Simulation summary

CuInGeSe4 [I-4], +2% biaxial strain in the (001) plane, other dimensions held
functional: r2SCAN meta-GGA
E(ε) − E(0): 4.293 meV atom⁻¹
mean in-plane normal stress in the tension-positive convention: 1.394 GPa

Na5Sb5P6H2 [Cm], +1.5% shear strain between [100] and [010]
functional: PET-OMat-S (machine-learned potential)
E(ε) − E(0): 0.193 meV atom⁻¹
shear stress τ: 0.173 GPa

rhombohedral Mo$_6$Co$_7$ [No. 166], -0.8% biaxial strain in the (0001) plane
functional: SevenNet-l3i5 (machine-learned potential)
E(ε) − E(0): 2.580 meV atom⁻¹
mean in-plane normal stress in the tension-positive convention: -4.050 GPa

orthorhombic STO [No. 38], +1.5% uniaxial strain along [001]
functional: GW (G0W0@LDA)
calculated VBM–CBM gap: 3.83 eV
experiment: unstrained SrTiO3 (Pm-3m): band gap = 3.2 eV (powder, photoelectrochemical photocurrent spectrum)

Pt7Au [Fm-3m]
functional: PET-OMat-S (machine-learned potential)
compression modulus: 234 GPa

KAlSnO4 [P31c]
functional: rSCAN
formation energy: -2.34 eV atom⁻¹

tetragonal Li$_2$SrTa$_2$O$_7$ [No. 139]
functional: DFT (PBEsol)
min. optical phonon freq. at Γ (imag. as negative): 71.89 cm^-1
mean clamped-ion dielectric constant: 4.678
static refractive index n(0) averaged over directions: 2.163
birefringence Δn (n$_e$ − n$_o$): -0.105

hcp tin [No. 194], at 4.5 GPa
functional: BLYP
remark: doubtful
Fermi-surface average of v$_F$: 12.07 10⁵ m/s

tetragonal CeCu2SiGe [I4mm]
functional: DFT (PBEsol)
cell parameter a: 4.068 Å
cell length c: 9.839 Å
crystal density: 7.503 g/cc
mean nearest-neighbour distance: 2.516 Å
shortest Cu–neighbor distance in the first coordination shell: 2.356 Å
distance from Cu to its farthest first-shell neighbor: 2.429 Å

monoclinic Ti$_2$IrNiSi$_2$ [No. 11]
functional: DFT (PBE)
compression modulus: 188 GPa

rhombohedral Mo$_4$Mn$_2$Ru$_7$ [No. 166]
functional: DFT (PBE)
magnetic moment per atom: 0.00 Bohr magnetons per atom

orthorhombic SnGeSeTe [No. 31]
functional: rev-vdW-DF2
calculated minimum direct energy gap: 0.561 eV

B20 rhodium silicide
functional: DFT (PBEsol)
compression modulus: 247 GPa

LuTlAsCl, sheet
functional: DFT (PBEsol)
remark: doubtful
E$_{vac}$ − E$_{CBM}$: 3.24 eV

monoclinic In$_2$GaAlO$_6$ [No. 8]
functional: LAK
remark: doubtful: it includes the strain energy of another functional's geometry
formation energy: -2.27 eV atom⁻¹

orthorhombic KScNb$_2$O$_6$ [No. 38]
functional: MACE-MPA-0 (machine-learned potential)
mean atomic volume: 13.5 A^3/atom